Q: What does DFT (r2SCAN) give for Ru₅ZnSi₄ in R3̄m, No. 166?
A: The magnetization M is 0.00 μ_B/atom.

Q: What does band alignment in DD-RSH-CAM (as a correction to r²SCAN) give for a (010)-oriented surface of Zn₂GaO₂N in Cmc2₁, No. 36 (against: GaN)?
A: The electron injection barrier from GaN (DD-RSH-CAM) is -0.79 eV, the hole injection barrier from GaN (DD-RSH-CAM) is 0.31 eV and the lower of the electron and hole barriers from GaN calculated with DD-RSH-CAM is -0.79 eV.

Q: What does DFT (r2SCAN) give for dilute-limit Au incorporation in hexagonal titanium diboride?
A: The ΔH_sol(Au) is 4.48 eV, the E_sol(Au) at the solubility limit is 4.48 eV and the V(cell with one Au solute) − V(pristine cell) is 5.9 Å³.

Q: What does DFT (r2SCAN) give for Hf3C2As in P63/mmc?
A: The magnetization M is 0.00 μ_B/atom.

Task: estimate the RPA, on RPBE's structures result for the (011) surface of Tm2PdGe in P21/m.
Answer: CO adsorption energy (RPA) -1.24 eV

Task: estimate the DFT (r2SCAN) result for TaNiP in Pnma.
Answer: ρ 11.76 g/cm³, formation energy with respect to competing phases 0 meV per atom, cohesion energy 6.14 eV/atom and DOS(EF) 0.13 per eV per atom

Task: estimate the r²SCAN+rVV10 result for chalcopyrite CuGaTe2 in I-42d (no spin).
Answer: computed band gap 0.79 eV
In experiments on CuGaTe2 (I-42d), the band gap is 1.24 eV (at about 300 K).

Q: What does the study of adsorption in HSE06+D4 (starting from r²SCAN's structures) give for a (010)-oriented surface of BaPbTi₂O₆ in Amm2, No. 38?
A: The H adsorption energy (HSE06+D4) is 0.31 eV.

Q: What does DFT (r2SCAN) give for Sc₂NbC₂ in C2/c, No. 15?
A: The formation energy is -0.69 eV/atom.

Q: What does DFT (r2SCAN) give for Neᵢ in Ni₈Pd₃As₄ in Fm3̄m, No. 225 (remark: with the framework broken)?
A: The binding energy for single-Ne insertion is -4.42 eV.

Q: What does DFT (r2SCAN) give for Li5Nb7S14 in C2/c?
A: The average volume per atom is 17.1 Å³/atom.

Q: What does r²SCAN+D4 give for Ta₂MoTe₆ in C2/m, No. 12?
A: The layer exfoliation energy is 18.75 meV/Å^2.